Simulation summary

DFT-LDA predicts that trigonal ordered Zr0.2Ti0.8Te2 (#164) has an electronic density of states near the Fermi level (within about 0.4 eV) of 0.536 states/eV per atom. GFN1-xTB (tight binding) predicts that Ge3Si6C5 (R3m) (at 2 GPa) (remark: doubtful: it relaxed to a cell whose proportions differ from the given one's by over 8%) has an electronic density of states near the Fermi level (within about 0.4 eV) of 0.295 states/eV per atom. r2SCAN+D3(BJ) gives trigonal W3NbSSe7 (#156) (at p = 1.5 GPa) an electronic density of states near the Fermi level (within about 0.4 eV) of 0.215 states/eV per atom. DFT (r2SCAN) gives monoclinic Ir4Fe (#12) (-2% (001) biaxial strain) an electronic density of states near the Fermi level (within about 0.4 eV) of 0.736 states/eV per atom and a highest spin magnetic moment among all atomic sites of 3.005 μ_B. DFT-LDA predicts that orthorhombic W3C (#62) has an electronic density of states near the Fermi level (within about 0.4 eV) of 0.447 states/eV per atom. DFT (PBEsol) predicts that orthorhombic Co6Mn5Ge (#71) has an electronic density of states near the Fermi level (within about 0.4 eV) of 0.655 states/eV per atom, an electron spin polarization in an energy window around E_F of 77.29 %, a Hill shear modulus of 114.7 GPa, an E_Hill of 294.1 GPa, a highest spin magnetic moment among all atomic sites of 2.792 μ_B and a polycrystalline Poisson's ratio ν (Hill average) of 0.282. DFT-LDA predicts that SnIn4Te7 (P-3m1) has an electronic density of states near the Fermi level (within about 0.4 eV) of 0.391 states/eV per atom. BEEF-vdW gives rhombohedral In12Ni3CuNb8 (#166) an electronic density of states near the Fermi level (within about 0.4 eV) of 0.584 states/eV per atom. WC predicts that Y6AgIn5 (Cmmm) has an electronic density of states near the Fermi level (within about 0.4 eV) of 0.664 states/eV per atom. hybrid DFT (HSE06) predicts that trigonal Sn3Cu5Ni4 (#156) (+1% (11-20) biaxial strain) has an electronic density of states near the Fermi level (within about 0.4 eV) of 0.329 states/eV per atom, a strain energy per atom of 1.840 meV per atom and a mean in-plane normal stress in the tension-positive convention of 2.154 GPa. DFT (r2SCAN) gives cubic Cd7Ir3 (#229) an electronic density of states near the Fermi level (within about 0.4 eV) of 0.470 states/eV per atom. DFT (r2SCAN) predicts that monoclinic MnZnSnAgSe4 (#5) (moments aligned ↑↑↓) has an electronic density of states near the Fermi level (within about 0.4 eV) of 0.246 states/eV per atom, an electron spin polarization in an energy window around E_F of -2.89 %, a highest spin magnetic moment among all atomic sites of 4.224 μ_B and an E − E(FM start) of 67.38 meV per Mn atom. hybrid DFT (HSE06) predicts that trigonal Zr4HfSe5Te5 (#156) (-1.5% uniaxial deformation along [1-100]) has an electronic density of states near the Fermi level (within about 0.4 eV) of 0.157 states/eV per atom. DFT (PBEsol) predicts that V2PdAuS4 (P312) has an electronic density of states near the Fermi level (within about 0.4 eV) of 0.438 states/eV per atom and an energy difference ΔE with respect to the P-3m1 ordered configuration of 0.756 meV per atom. HSE03 predicts that orthorhombic AlCuAu2Te4 (#39) (at p = 1.5 GPa) has an electronic density of states near the Fermi level (within about 0.4 eV) of 0.468 states/eV per atom. DFT-LDA gives Zr2NbWS8 (Imm2) an electronic density of states near the Fermi level (within about 0.4 eV) of 0.347 states/eV per atom. HSE06+D3(BJ) gives trigonal Sn4NbS6Se4 (#156) (under +2.4% shear between [11-20] and [1-100]) an electronic density of states near the Fermi level (within about 0.4 eV) of 0.123 states/eV per atom, a strain energy per atom of 2.080 meV per atom and a shear component of the stress tensor of 1.271 GPa. DFT (PBEsol) gives tetragonal PdUAs2 (#129) an electronic density of states near the Fermi level (within about 0.4 eV) of 1.455 states/eV per atom and a highest spin magnetic moment among all atomic sites of 1.301 μ_B. As measured, it has an ordered moment of 1.69 μB (for U, 8.7 K, neutron diffraction). r2SCAN-L predicts that orthorhombic Ru4Zr2NbGe2Si2 (#71) has an electronic density of states near the Fermi level (within about 0.4 eV) of 0.568 states/eV per atom. hybrid DFT (HSE06) predicts that monoclinic PtNi3Ca8 (#6) has an electronic density of states near the Fermi level (within about 0.4 eV) of 0.476 states/eV per atom. DFT (PBEsol) predicts that tetragonal GaAlIn2Pd12 (#139) has an electronic density of states near the Fermi level (within about 0.4 eV) of 0.761 states/eV per atom. PBEsol+SOC predicts that tetragonal NiPd2 (#139) (ferromagnetic (001) sheets with alternating magnetization) has an electronic density of states near the Fermi level (within about 0.4 eV) of 1.585 states/eV per atom, a highest spin magnetic moment among all atomic sites of 0.795 μ_B, a magnitude of the largest atomic orbital magnetic moment of 0.084 μ_B and a total energy relative to the FM-initialised calculation of 25.19 meV per Ni atom. r2SCAN+SOC gives triclinic GaAl2Zn3Au3Ti3 (#2) an electronic density of states near the Fermi level (within about 0.4 eV) of 0.550 states/eV per atom. r2SCAN+rVV10 gives Ta4ReTe10 (Cm) (+2% biaxial strain in the (001) plane, other dimensions held) an electronic density of states near the Fermi level (within about 0.4 eV) of 0.477 states/eV per atom, a strain energy per atom of 7.182 meV per atom and a mean in-plane normal stress in the tension-positive convention of 2.072 GPa.